First-principles data

trigonal Ga₆Se₅S [#156], at 6 GPa
functional: HISS
calculated direct gap Eg,dir: 2.429 eV

tetragonal ordered Sn₀.₃₇₅Ge₀.₆₂₅ [#115], +0.75% biaxial strain in the (110) plane
functional: rSCAN
calculated bandgap: 0.0 eV

cubic TiMo₂Mn [#216]
functional: r²SCAN
density ρ: 8.553 g/cm^3
average nearest-neighbor distance: 2.649 Å
lattice parameter a: 6.117 Å
mean distance d_avg of the 8 nearest atoms from the Ti site: 2.649 Å

orthorhombic TaNb₂C₂ [#71]
functional: SOGGA
atomic volume: 13 Å³/atom

tetragonal Zr₃V₂Zn [#123]
functional: vdW-DF-cx
remark: not the ground state; doubtful
calculated bandgap: 0.0 eV

trigonal dimagnesium silicate (Mg₂SiO₄) [#164]
functional: r2SCAN+D3(BJ)
atomic volume: 10 Å³/atom
experiment: Mg2SiO4 (Pnma): volume 10.36 Å³/atom (295 K, diffraction)

rhombohedral Sr₂AuO₂Br [#166]
functional: PBEsol
elastic stiffness constant C33: 83.32 GPa
elastic stiffness constant C44: 14.09 GPa
Poisson's ratio (Hill): 0.348
polycrystalline longitudinal sound velocity: 3.592 km s⁻¹
polycrystalline transverse sound velocity: 1.734 km s⁻¹
elastic Debye temperature θD: 204.9 K

stannite Cu2HgGeTe4 [I-42m]
functional: PET-OMat-S+D3(BJ) (machine-learned potential)
compression modulus: 52 GPa

Mn4AlIn3 [I4/mmm]
functional: PBEsol
E_form: 0.2 eV atom⁻¹

rhombohedral Sb₂Se₂Te [#160], -0.5% uniaxial strain along [0001]
functional: TASK
calculated bandgap: 0.5 eV

tetragonal Mg₅InAl [#123]
functional: r²SCAN
remark: doubtful: the k-mesh, or the interpolation on it, may be too coarse
DOS within ~0.2 eV of EF: 0.311 states/eV per atom

monoclinic TaTiMo₁₀ [#12]
functional: EAM (force field)
compression modulus: 242 GPa

Al3InAs4 [P-43m], at 1.5 GPa
functional: r²SCAN
lattice parameter a: 5.741 Å
density ρ: 4.348 g/cm^3
average nearest-neighbor distance: 2.470 Å
shortest Al–neighbor distance in the first coordination shell: 2.453 Å
maximum first-shell bond length around aluminum: 2.453 Å
volume change: -1.998 %

monoclinic ordered Ga₀.₅Al₀.₅P [#11]
functional: PET-OMAD-S (machine-learned potential)
elastic Debye temperature θD: 423.6 K

rhombohedral Ni₃AgAu₂In₆ [#148], +3% biaxial strain in the (0001) plane
functional: r2SCAN+SOC
DOS within ~0.4 eV of EF: 0.457 states/eV per atom
energy relative to the unstrained structure: 16.28 meV atom⁻¹
average in-plane normal stress (+ tensile, − compressive): 4.231 GPa

rhombohedral MgHfSe₃ [#148]
functional: PET-OMat-S (machine-learned potential)
atomic volume: 24 Å³/atom